DFT results

Q: What does r²SCAN give for monoclinic Y$_{2}$Be$_{2}$SiO$_{7}$ (space group P2$_{1}$)?
A: The average volume per atom is 10.7 Å³ per atom.
As measured, Y2Be2SiO7 (P-421m) has a volume of 10.50 Å³/atom (diffraction).